Calculated properties

crystal & space group & system & method & remark & result & observed \\
\hline
V7Cr6 & R-3m & - & MACE-MPA-0 (machine-learned potential) & - & bulk modulus K 182 GPa & - \\
B4GaN3P2 & R3m & - & GW (G0W0 from HSE06) & - & onset energy of strong light absorption (abs. coeff. 10/μm) 5.263 eV; R at 589 nm 18.61 %; refractive index at 589 nm 2.517; Im(ñ) at 589 nm 0.000; refractive index at 193 nm 3.478; Im(ñ) at 193 nm 0.783 & - \\
Ag4AlGa3Te8 & C2 & - & PBEsol+D3 & - & theoretical lowest direct band-gap energy E_dir 0.408 eV & - \\
Co4Ir2MoW & Amm2 & (001)-plane biaxial strain: +0.5% & r²SCAN & - & magnetic moment 0.43 μB/atom & - \\
AlKSe2 & I4/mcm & (001)-plane biaxial strain: -1.2% & HSE & - & cell volume per atom 26.0 Å3/atom & - \\
Hf3MgN4 & Pm-3m & - & PET-OMat-S (machine-learned potential) & - & Voigt–Reuss–Hill shear modulus 168.5 GPa; aggregate Young's modulus Y (VRH) 409.9 GPa; elastic modulus C11 507.4 GPa; elastic modulus C12 107.0 GPa; elastic modulus C44 150.2 GPa; Poisson's ratio (Voigt–Reuss–Hill average) 0.216 & - \\
HLiTe & Pmc21 & (100)-plane biaxial strain: +0.75% & LAK & doubtful & conduction-band effective mass 0.47 m₀ & - \\
monoclinic Cu2S3Si & - & under 2.5 GPa & HSE & - & longest S–neighbour distance in the first coordination sphere 2.342 angstrom; volume strain εV -2.931 % & - \\
HfMo2Si2Zr & Pmn21 & - & GGA-PBEsol & - & ΔHf -0.76 eV/atom & - \\
C16H10ZnN4S4 & C2 & (010)-plane biaxial strain: +2% & r2SCAN+D3(BJ) & - & lattice constant a 23.00 angstrom; unit-cell edge length b 4.855 angstrom; length of lattice vector c 8.089 angstrom; mass per unit volume 1.764 g/cm3; avg. NN distance rNN 1.254 angstrom; shortest center-to-vertex distance in the H coordination polyhedron 1.082 angstrom & - \\
Br2CaCl2Rb2 & I4/mmm & - & r²SCAN & - & cell volume per atom 35.3 Å3/atom & - \\
Cu2Se2SnTe2Zn & C2 & under uniaxial strain of +2.25% in the [001] direction, other dimensions fixed & GGA-PBEsol & - & average DOS within approximately ±0.2 eV of the Fermi level 0.092 states/eV per atom; energy relative to the unstrained structure 2.900 meV per atom; σ_uniaxial (tensile > 0) 1.695 GPa & - \\
phosphorus & P42/mnm & - & LDA & - & cell volume per atom 15.9 Å3/atom & P (Cmce): volume 19.03 Å³/atom (293 K, diffraction) \\
InGeBi & Cm & - & r²SCAN & without LO-TO splitting & highest optical phonon frequency at Γ 167 1/cm & - \\
CdZn3O4 & P-4m2 & -0.75% biaxial strain in the (001) plane & LDA & - & cell volume per atom 12.3 Å3/atom & - \\
Ba2HgIrN & P4/mmm & - & GGA-PBEsol & - & average DOS within approximately ±0.2 eV of the Fermi level 0.483 states/eV per atom & - \\